DFT results

According to BEEF-vdW, the In_Al defect (site 5 of 8) in Al8As7Sb in Cm, no. 8 (1 out of 16) has a calculated largest energy gap near the Fermi level of 1.306 eV and a calculated energy of the lowest unoccupied state relative to the highest occupied state of 1.306 eV.
According to r2SCAN-L, the S_Se⁰ defect (site 3 of 3) in Ga8Se3S5 in P3m1, no. 156 (48-atom simulation cell) has a calculated largest energy gap near the Fermi level of 1.644 eV and a calculated energy of the lowest unoccupied state relative to the highest occupied state of 1.644 eV.
According to r2SCAN, the Hg_Bi defect in GeBi2Te4 in R-3m, no. 166 (dopant: Hg, 7.14%) has a calculated largest energy gap near the Fermi level of 0.956 eV and a calculated energy of the lowest unoccupied state relative to the highest occupied state of 0.000 eV. In experiments on undoped GeBi2Te4 (R-3m), the band gap is 0.2 eV.
According to HSE06, the Cu_i⁰ defect in CdZn5S5Se in R3, no. 146 (24-atom simulation cell) (remark: doubtful: the moment doesn't fit the electron count, so bands are partly filled on this k-mesh) has a calculated largest energy gap near the Fermi level of 2.142 eV, a calculated energy of the lowest unoccupied state relative to the highest occupied state of 0.000 eV, a net spin magnetic moment per cell of 0.750 μB and a maximum atom-resolved spin moment of 0.135 μB.
According to DD-PBE0, Ir substituting for V in YVO4 in I41/amd (25% Ir) has a calculated largest energy gap near the Fermi level of 2.756 eV and a calculated energy of the lowest unoccupied state relative to the highest occupied state of 2.756 eV. Measurements on undoped YVO4 (I41/amd) find a band gap of 3.8 eV.
According to HSE06, Sr2MoO5 in C2/m, no. 12 has a calculated largest energy gap near the Fermi level of 3.808 eV and a calculated energy of the lowest unoccupied state relative to the highest occupied state of 3.808 eV.
According to r2SCAN+D3(BJ), a 2D form of SnSe2 has a calculated largest energy gap near the Fermi level of 1.124 eV and a calculated energy of the lowest unoccupied state relative to the highest occupied state of 1.124 eV.
At the GAM level, Cl substituting for S in Zn4SSe3 in P-43m (1 in 4) shows a calculated largest energy gap near the Fermi level of 1.313 eV and a calculated energy of the lowest unoccupied state relative to the highest occupied state of 0.000 eV.
At the HSE06+D3(BJ) level, SbAsS3 in Pnma, no. 62 shows a calculated largest energy gap near the Fermi level of 1.659 eV and a calculated energy of the lowest unoccupied state relative to the highest occupied state of 1.659 eV. When SbAsS3 (amorphous) is measured, the optical gap is 1.93 eV (film, 298 K, indirect allowed Tauc fit, as-prepared, optical transmission).
At the r2SCAN+rVV10 level, the F_O defect in NiC4N2H8O4 in C2/m, no. 12 (1 out of 8) shows a calculated largest energy gap near the Fermi level of 1.257 eV and a calculated energy of the lowest unoccupied state relative to the highest occupied state of 1.146 eV.
At the DD-RSH-CAM level, the Te_Cl defect (site 2 of 3) in Hg3HfS2Cl6 in P21/c, no. 14 (1 out of 24) (remark: doubtful) shows a calculated largest energy gap near the Fermi level of 2.293 eV.
According to DD-RSH-CAM, Ga5Al3As8 in P-4m2, no. 115 has a calculated largest energy gap near the Fermi level of 1.913 eV and a calculated energy of the lowest unoccupied state relative to the highest occupied state of 1.913 eV.